Simulation summary

Within r²SCAN, tetragonal Cu2 Mo1 Ti1 in P4mm, tetragonal is found to have a near-Fermi-level density of states (DOS, window half-width ≈ 0.2 eV) of 1.025 states/eV per atom and a ⟨vF⟩ of 2.116 10⁵ m/s.
Within optB88-vdW, SrPbRu2O6 in I-42m (+0.5% biaxial strain in the (110) plane) is found to have a near-Fermi-level density of states (DOS, window half-width ≈ 0.2 eV) of 0.580 states/eV per atom, a spin polarisation near the Fermi level of -23.47 % and a largest atomic spin magnetic moment of 0.952 μB.
hexagonal S3 Te1 Ti4 in P6̄m2, hexagonal was studied in r²SCAN, where its near-Fermi-level density of states (DOS, window half-width ≈ 0.2 eV) equals 0.620 states/eV per atom.
A sheet of SbNbSe4 (+3% biaxial strain in its plane) was studied in PBE, where its near-Fermi-level density of states (DOS, window half-width ≈ 0.2 eV) equals 0.178 states/eV per atom, its energy difference ΔE with respect to the unstrained lattice equals 14.26 meV per atom and its mean in-plane stress (σxx + σyy)/2 (negative in compression) equals 1.754 N/m.
Within r²SCAN, bct tin in I4/mmm, tetragonal is found to have a near-Fermi-level density of states (DOS, window half-width ≈ 0.2 eV) of 0.514 states/eV per atom, a ⟨vF⟩ of 15.71 10⁵ m/s, a modulus of rigidity (Hill average) of 10.99 GPa, a Young's modulus (Voigt–Reuss–Hill average) of 30.77 GPa, a c11 of 60.60 GPa and a c12 of 39.52 GPa. When Sn (I41/amd) is measured, the shear modulus is 18.4 GPa (cast). When Sn (β, I41/amd) is measured, the Young's modulus is 50 GPa (298 K).
tetragonal Ag6 In1 Sn1 in P4/mmm, tetragonal ((001) in-plane biaxial strain of -1.5%) was studied in PBEsol, where its near-Fermi-level density of states (DOS, window half-width ≈ 0.2 eV) equals 0.297 states/eV per atom and its mean in-plane stress σ∥ (positive = tensile) equals -1.079 GPa.
Within WC, tetragonal O2 Ru1 S2 Sr2 in I4/mmm, tetragonal is found to have a near-Fermi-level density of states (DOS, window half-width ≈ 0.2 eV) of 0.507 states/eV per atom, a spin polarisation near the Fermi level of -34.23 % and a largest atomic spin magnetic moment of 1.183 μB.
AlB2-type magnesium diboride (at 9 gigapascals) was studied in PW91, where its near-Fermi-level density of states (DOS, window half-width ≈ 0.2 eV) equals 0.228 states/eV per atom, its ⟨vF⟩ equals 8.454 10⁵ m/s, its orientationally averaged unscreened plasma frequency equals 7.223 eV, its unscreened plasma energy in the basal plane equals 7.274 eV, its c-axis unscreened plasma energy equals 7.119 eV and its direction-averaged ρλ equals 8.755 10⁻¹⁶ Ω m². In experiments on MgB2 (P6/mmm), the plasma energy is 6.3 eV (roughly, along c, from the spectral weight below 1.7 eV, at room temperature, by ellipsometry and reflectivity, on a single crystal). In experiments on MgB2 (P6/mmm) at ambient pressure, the plasma energy is 6.3 eV (in the basal plane, 295 K, ellipsometry and reflectivity).